DFT results

B6N3As2Sb in Cm
functional: SOGGA
electronic density of states near the Fermi level (within about 0.4 eV): 0.093 states/eV per atom

Rb2LiCrH6 in P-3m1
functional: PBEsol
formation energy from the elements: -0.23 eV/atom

HfTiMo2O10 in P-1, uniaxially strained by +2.4% along [001], zero transverse strain
functional: r2SCAN
me*: 1.14 m_0

hafnium triselenide (HfSe3) in Cmcm, external pressure of 1 GPa
functional: rev-vdW-DF2
mean atomic volume: 23.0 A^3/atom

Fe2Mo in P6_3/mmc, (11-20) biaxial strain, ε = +0.75%
functional: PBEsol
remark: doubtful
net magnetization: 0.41 μ_B/atom

Cd2Hg2SeTe3 in Ima2
functional: r2SCAN
calculated bandgap energy: 0.00 eV

Re3Ru in Imm2, under uniaxial strain of -3.6% in the [001] direction
functional: PBEsol
calculated bandgap energy: 0.00 eV

MoFe2Pt in I-4m2
functional: PBEsol
compression modulus: 248 GPa

MgTaCo2 in Fm-3m, lattice fixed to that of MgZrCo2
functional: r2SCAN
elastic modulus C12: 80.32 GPa
elastic modulus C44: 92.17 GPa
largest atomic spin magnetic moment: 0.933 μB
Poisson's ratio νH in the Hill approximation: 0.233
isotropic aggregate VP: 5.081 km/s
polycrystalline transverse sound velocity: 3.000 km/s

Nb4MoSi3 in I4/mcm
functional: PBEsol
electronic density of states near the Fermi level (within about 0.4 eV): 0.589 states/eV per atom

CdP2 in Pna21, -1% biaxial strain in the (100) plane
functional: r2SCAN
mean atomic volume: 23.1 A^3/atom
expt.: unstrained CdP2 (Pna21): volume 23.07 Å³/atom (diffraction)

cubic aluminum arsenide, (001) in-plane biaxial strain of -3%, no out-of-plane cell relaxation
functional: PBEsol
ΔE vs. the undeformed cell: 22.60 meV per atom
average in-plane normal stress (+ tensile, − compressive): -5.536 GPa

FeNi5 in C2/m
functional: vdW-DF2
net magnetization: 0.91 μ_B/atom

BaSrHgGe in F-43m
functional: BEEF-vdW
remark: without LO-TO splitting
highest Γ-point phonon frequency: 99 1/cm

BaRh3Ni2 in P6/mmm
functional: RPA@r2SCAN
remark: doubtful: it includes the strain energy of another functional's geometry
formation energy from the elements: 0.01 eV/atom

KAg2AsCl6 in R3, lattice fixed to that of KAg2SbCl6
functional: M06-HF
calculated bandgap energy: 8.92 eV

TcCuF6 in R-3
functional: r2SCAN+rVV10
remark: doubtful: the average over energy may be far from the value at the Fermi level itself, and can even change the other way
electronic density of states near the Fermi level (within about 0.2 eV): 1.488 states/eV per atom

ZnNi5 in Cmmm
functional: PBEsol+DMFT
maximum long-time d-shell magnetic moment in the paramagnetic phase: 0.257 μB
largest instantaneous d-electron local moment: 1.013 μB
mass enhancement factor: 2.087

Ca2Cu6P5 in I4/mmm, (001) in-plane biaxial strain of -2.4%, no out-of-plane cell relaxation
functional: r2SCAN
calculated bandgap energy: 0.00 eV
expt.: unstrained Ca2Cu6P5 (I4/mmm): band gap 0 eV (a metal, no gap)

Nb3VCr2Co2 in Cmcm
functional: PBEsol
compression modulus: 225 GPa

downeyite (selenium dioxide)
functional: HSE06+D3(BJ)
calculated lowest direct bandgap: 5.312 eV
median of the optical transition energies: 8.549 eV

CaYPd2Sn2 in P-3m1
functional: r2SCAN+D3(BJ)
calculated bandgap energy: 0.00 eV

Ca3TiN3 in Cmcm
functional: LDA
remark: doubtful: it includes the strain energy of another functional's geometry
formation energy from the elements: -1.35 eV/atom

SrRuSe3 in Pnma
functional: PBEsol
electronic density of states near the Fermi level (within about 0.4 eV): 0.874 states/eV per atom